DFT results

We ran HSE06@PBE on β-trisilicon tetranitride ((0001)-plane biaxial strain: -0.75%) and found that its calculated minimum direct energy gap is 5.898 eV. In experiments on unstrained Si3N4 (cubic spinel, Fd-3m), the band gap is 4.8 eV (powder, soft X-ray absorption and emission spectroscopy). When HfTiO4 (hafnium titanate) in Cm, #8 is calculated with mBJ, the calculated minimum direct energy gap is 4.070 eV. We ran DFT-r2SCAN on Cd3HgZnS5 in Cm and found that its calculated minimum direct energy gap is 1.187 eV. We ran PBE0@PBE on Zn2STe in P-4m2 (-1.5% biaxial strain in the (110) plane) and found that its calculated minimum direct energy gap is 2.464 eV. We ran HSEsol on Pb2ZrTiO6 (lead zirconate titanate 50/50) in P4mm, #99 ((110)-plane biaxial strain: -3.6%) and found that its calculated minimum direct energy gap is 3.655 eV. We ran PBE0 on Cd5S3Se2 in R3m (-1% biaxial strain in the (0001) plane) and found that its calculated minimum direct energy gap is 2.274 eV. We ran DFT-PBE on high quartz (silicon(IV) oxide) and found that its calculated minimum direct energy gap is 5.750 eV. When SiO2 (P42/mnm) is measured, the optical gap is 8.75 eV (single crystal, 290 K, optical absorption threshold). We ran HSE06@PBE on HfZr2O6 in P-3m1, #164 (at 4 GPa) and found that its calculated minimum direct energy gap is 5.600 eV. When Rb2CsScF6 in I4/m, #87 ((110)-plane biaxial strain: +2.4%) is calculated with DFT-HSE06, the calculated minimum direct energy gap is 8.128 eV. When α-BIBO ((100)-plane biaxial strain: +1.5%) is calculated with DFT-HSE06, the calculated minimum direct energy gap is 5.543 eV. We ran DFT-r2SCAN on Cd4ZnS3Se2 in R3m, #160 ((0001)-plane biaxial strain: +1.6%) and found that its calculated minimum direct energy gap is 1.105 eV. We ran DFT-PBEsol on GaAl3O6 in Cm, #8 ((001)-plane biaxial strain: -1.5%) and found that its calculated minimum direct energy gap is 4.272 eV. Experiment gives GaAl3O6 (alloy, R-3c) a band gap of 7.88 eV (film, XPS energy-loss onset).